Computed values

Calculations on Ti3Nb2N5 (R-3m) (+1.6% biaxial strain in the (10-10) plane) with PET-OMAD-S (machine-learned potential) yield a strain energy of 7.367 meV per atom and a mean in-plane stress σ∥ (positive = tensile) of 7.247 GPa.
Calculations on TaWC2 (R-3m) with DFT-PBE yield a volume per atom of 10.9 Å³ per atom.
With DFT-PBEsol, we obtain for a two-dimensional (2D) nanosheet of MoO3 (biaxially strained in plane by +2%) an average distance from each atom to its closest neighbor of 1.766 Å, a separation of the outermost nuclei along the surface normal of 6.143 Å and a shortest bond length from Mo to its first coordination sphere of 1.674 Å.
Calculations on Sn4Se5S3 (Cm) (Cm order with 58% unlike pairs) with PBE+D3(BJ) yield a lattice parameter along the a axis of 13.05 Å, a lattice parameter b of 7.542 Å, a lattice constant c of 5.939 Å, a calculated density of 5.489 g/cm³, an average distance from each atom to its closest neighbor of 2.649 Å and a lattice parameter β (conventional cell) of 90.31 degrees.
Calculations on FeNbTe4 (P2/m) with rev-vdW-DF2 yield a lattice parameter along the a axis of 6.159 Å, a lattice parameter b of 3.656 Å, a lattice constant c of 6.783 Å, a calculated density of 7.166 g/cm³, an average distance from each atom to its closest neighbor of 2.649 Å and a lattice parameter β (conventional cell) of 90.67 degrees.
With DFT-r2SCAN, we obtain for MoC (P3m1) ((0001) plane strained biaxially by +3%, remaining dimensions unchanged) (remark: doubtful: the average over energy may be far from the value at the Fermi level itself, and can even change the other way) a density of states N(E) averaged over approximately EF ± 0.4 eV of 0.432 states/eV per atom.
Calculations on RuTiS4 (Cmmm) with DFT-PBEsol yield a calculated density of 4.268 g/cm³, an average distance from each atom to its closest neighbor of 2.328 Å, a lattice parameter along the a axis of 7.835 Å, a lattice parameter b of 7.891 Å, a lattice constant c of 3.488 Å and an average distance from the Ti site to its 6 nearest neighbors of 2.381 Å.
Calculations on kesterite Cu2ZnSnS4 with MACE-MPA-0 (machine-learned potential) yield a volume per atom of 20.4 Å³ per atom. Experiment gives it a volume of 20.02 Å³/atom (293 K, diffraction).
Calculations on Zr3TiO8 (Amm2) with DFT-HSE06 yield a theoretical lowest direct band-gap energy E_dir of 4.456 eV.
With DFT-PBE, we obtain for B2 CoAl (Pm-3m) (ε_biax = +1% in the (001) plane) a volume per atom of 11.7 Å³ per atom.
With GW (G0W0@PBE), we obtain for ZnO (F-43m) (-1% biaxial strain in the (111) plane) a theoretical bandgap of 1.69 eV. In the lab, unstrained ZnO (zinc blende, F-43m) shows a band gap of 3.27 eV.
Calculations on BaFe2PAs (I4mm) with DFT-r2SCAN yield a lattice parameter along the a axis of 3.849 Å, a lattice constant c of 12.55 Å, a calculated density of 6.340 g/cm³, an average distance from each atom to its closest neighbor of 2.442 Å, a shortest bond length from Ba to its first coordination sphere of 3.374 Å and a largest Ba–ligand distance in the first coordination shell of 4.281 Å.
Calculations on Li4CaCdSi2 (R-3m) with PBE+rVV10L yield a volume per atom of 17.0 Å³ per atom.
With r2SCAN+rVV10, we obtain for TiPt3Si4 (Pm) a volume per atom of 15.2 Å³ per atom.
Calculations on α-quartz GeO2 (P3121) with DFT-PBEsol yield a ΔE relative to P3221 of 0.00 meV per atom.
With DFT-r2SCAN, we obtain for TaNbC2 (P4/mmm) (lattice parameters set to TaNbN2 values) a mean Fermi velocity ⟨vF⟩ of 9.235 10⁵ m/s.